Within GFN1-xTB (tight binding), As5 Ga1 In5 N1 in P3m1 (remark: without LO-TO splitting) is found to have a top zone-centre optical mode of 437 cm⁻¹.

Within GFN1-xTB (tight binding), S8 Ta1 Zr3 in P2/m (remark: doubtful: it relaxed to a cell whose proportions differ from the given one's by over 8%) is found to have a K0 of 45 GPa.

Within GGA-PBEsol, O5 S2 Ti2 Y2 in I4/mmm (pressurized to 12 GPa) is found to have a volume change of -6.700 %.

Within PET-OMat-S (machine-learned potential), PbFe2HfO6 in R3 is found to have a Hill-averaged shear modulus GH of 52.73 GPa, an E_VRH of 139.5 GPa, a stiffness matrix element C11 of 246.9 GPa, a stiffness matrix element C12 of 120.8 GPa, a stiffness matrix element C13 of 75.81 GPa and a stiffness matrix element C33 of 176.2 GPa.

Within RPBE, Mo6CoIr in Pm-3 (+1.5% biaxial strain in the (111) plane) is found to have a net spin moment of 0.25 μB/atom.

Within GW (G₀W₀@PBE), cubic SrTiO3 in Pm-3m is found to have a theoretical Eg^dir of 3.676 eV. In the lab, SrTiO3 (Pm-3m) shows a smallest direct gap of 3.85 eV (spectroscopic ellipsometry at room temperature).

Within PET-MAD-S 1.6 (machine-learned potential), Al6 Cu2 Ni1 Ru3 in Cmmm (-3.6% axial strain in the [010] direction) is found to have a strain energy of 16.20 meV/atom and a uniaxial stress σ (positive in tension) of -11.45 GPa.

Co1 F3 in Pm-3m was studied in r²SCAN (remark: doubtful), where its N(E) within ~0.4 eV of EF equals 0.656 states/eV per atom and its spin polarization near EF equals -90.16 %.

Within GGA-PBEsol, VNbO4 in Cmmm (+1% biaxial strain in the (010) plane) is found to have a net spin moment of 0.31 μB/atom.

Within r²SCAN, anatase TiO2 in I4_1/amd is found to have a ΔEf of -3.33 eV/atom. As measured, TiO2 (I41/amd) has a formation enthalpy of -224.6 kcal/mol (anatase, 298 K).

B-Ta2O5 in C2/c (pressurized to 4 GPa) was studied in GGA-PBEsol (remark: doubtful), where its hole eff. mass (directional harmonic avg.) equals 4.828 mₑ.

Within LAK, In5AlAs6 in P3m1 (-2.25% biaxial strain in the (0001) plane) is found to have a theoretical Eg^dir of 1.015 eV.

Within HSE06@PBE, Cd1 Mg3 Te6 Zn2 in P3m1 is found to have a theoretical bandgap of 1.96 eV.

A free-standing 2D crystal of Al1 Se2 Ta1 Te2 (uniaxial strain of -1.5% parallel to the shortest primitive vector) was studied in GGA-PBE (remark: doubtful), where its electron work function equals 4.77 eV.

Within GGA-PBE, Bi1 O4 V1 in P-4m2 (in the unit cell of BiSbO4) is found to have a net spin moment of 0.03 μB/atom.

Ag4 O5 Te1 in P-1 was studied in SevenNet-l3i5 (machine-learned potential), where its ΔEf equals -0.45 eV/atom.